First-principles data

Crystal	Space group	Case	Functional	ΔHf [eV atom⁻¹]	measured
Ho2RhSi3	P63/mmc	-	r²SCAN	-1.0	-
cubic Laves phase Mg₂La	-	-	r²SCAN	-0.1	-
KC2	P63/mmc	-	r²SCAN+rVV10	0.0	-
tetragonal Nd₂O₂Te	I4/mmm, No. 139	-	r²SCAN+rVV10	-3.2	-
tetragonal Bi₂CuLa	P4/nmm, No. 129	-	r²SCAN	-0.6	-
trigonal Gd₂O₂Se	P3̄m1, No. 164	-	r²SCAN	-3.3	-
KYCu2P2	P-3m1	-	r²SCAN	-0.9	-
WSeS	Pnma	-	r²SCAN+rVV10	-0.8	-
tetragonal PbPd₂Sc₂	P4/mbm, No. 127	-	GGA-PBEsol	-0.8	-
monoclinic ZrNa₂S₃	C2/m, No. 12	-	r²SCAN	-1.7	-
trigonal Rh₁₁Lu₄Ba₂	P3̄m1, No. 164	-	GGA-PBE	-0.5	-
Sr3AlP3	Cmce	-	r²SCAN	-1.3	-
tetragonal Pt₂LuSi₂	P4/nmm, No. 129	-	r²SCAN	-1.1	-
rhombohedral Pd₆Lu₆Sm₃H	R3, No. 146	spin-restricted	r²SCAN	-0.7	-
rhombohedral BiLiO₃	R3̄, No. 148	-	r²SCAN	-1.3	-
tetragonal Ni₂CsSe₂	I4/mmm, No. 139	-	GGA-PBE	-0.5	-
hexagonal Al₃Pd₂Th	P6/mmm, No. 191	-	r²SCAN	-0.9	-
monoclinic LaAsTe	P2₁/m, No. 11	spin-restricted	r²SCAN	-1.5	-
trigonal Si₂O₃Cl₂	P321, No. 150	-	r²SCAN+rVV10	-2.5	-
B2 PdZr	Pm3̄m, No. 221	-	r²SCAN	-0.6	PdZr (Cm): formation enthalpy = -122.6 kJ/mol (high-temperature mixing calorimetry at 1400 K)
hexagonal CuNaSe	P6₃/mmc, No. 194	-	r²SCAN	-0.7	-
NdMg2Ni	Cmcm	-	r²SCAN	-0.2	-
monoclinic Ta₃S₂	P2₁, No. 4	-	r²SCAN	-0.8	-
defect chalcopyrite Ga₂ZnS₄	I4̄, No. 82	-	r²SCAN	-0.9	-
cubic RuSr₂H₆	Fm3̄m, No. 225	-	r²SCAN	-0.7	-
orthorhombic IrMoSi	Pnma, No. 62	-	r²SCAN	-0.6	-
AlB2-type ScB₂	-	-	GGA-PBE	-0.8	formation enthalpy = -307 kJ/mol (298 K, solute-solvent drop calorimetry)
tetragonal SrCs₂H₄	I4/mmm, No. 139	-	r²SCAN	-0.4	-
triclinic AgPt₄Ge	P1̄, No. 2	-	r²SCAN+rVV10	-0.2	-
monoclinic LuLaSe₂S	P2₁/m, No. 11	-	r²SCAN	-2.3	-
hexagonal Ir₃SmB₂	P6/mmm, No. 191	-	r²SCAN	-0.7	-
3R-WS2	R3m	-	r²SCAN+D4	-0.9	WS2 (C7, P63/mmc): formation enthalpy = -259.4 kJ/mol (298.15 K)